L12 Ag3Mg (Pm-3m)
functional: EAM (force field)
atomic volume: 18.2 Å³/atom
lab value: volume = 17.34 Å³/atom (diffraction)

Y2InAlO6 (R3)
functional: SCAN
atomic volume: 12.3 Å³/atom

SnGe2Si7C2 (Cm)
functional: GFN1-xTB (tight binding)
atomic volume: 18.6 Å³/atom

lanthanum orthotantalate (C2/m)
functional: DFT (PBEsol)
atomic volume: 16.5 Å³/atom
lab value: LaTaO4 (Cmc21): volume = 13.63 Å³/atom (diffraction)

M'-type yttrium orthotantalate
functional: MACE-MPA-0 (machine-learned potential)
atomic volume: 12.7 Å³/atom
lab value: volume = 12.25 Å³/atom (diffraction)

CdGeCl6 (R3)
functional: SevenNet-l3i5+D3(BJ) (machine-learned potential)
atomic volume: 25.1 Å³/atom

Zn4Se3S (P-43m)
functional: DFT-LDA
atomic volume: 20.9 Å³/atom

HfPt3Se4Te4 (P3m1)
functional: r2SCAN+D3(BJ)
atomic volume: 24.9 Å³/atom

L12 trititanium aluminide
functional: EAM (force field)
atomic volume: 17.1 Å³/atom
lab value: Ti3Al (P63/mmc): volume = 16.72 Å³/atom (300 K, diffraction)

Cd2Bi2O4BrCl (Pm)
functional: r2SCAN+D3(BJ)-ATM
atomic volume: 19.4 Å³/atom

monoclinic yttrium orthoniobate
functional: SevenNet-l3i5 (machine-learned potential)
atomic volume: 12.8 Å³/atom
lab value: volume = 12.22 Å³/atom (diffraction)

tantalum niobium carbide TaNbC2 (C2/m)
functional: PET-OMat-S (machine-learned potential)
atomic volume: 11.3 Å³/atom

TlAlPSb (P3m1)
functional: DFT (PBE)
atomic volume: 28.9 Å³/atom

ε-elemental iron
functional: SevenNet-l3i5 (machine-learned potential)
atomic volume: 10.3 Å³/atom
lab value: Fe (Im-3m): volume = 11.78 Å³/atom (diffraction)

AlCl3 (C2/m)
functional: PET-OMat-S+D3(BJ) (machine-learned potential)
atomic volume: 22.3 Å³/atom
lab value: volume = 22.09 Å³/atom (diffraction)

Mg4SO3 (Pm-3m)
functional: SevenNet-l3i5 (machine-learned potential)
atomic volume: 11.4 Å³/atom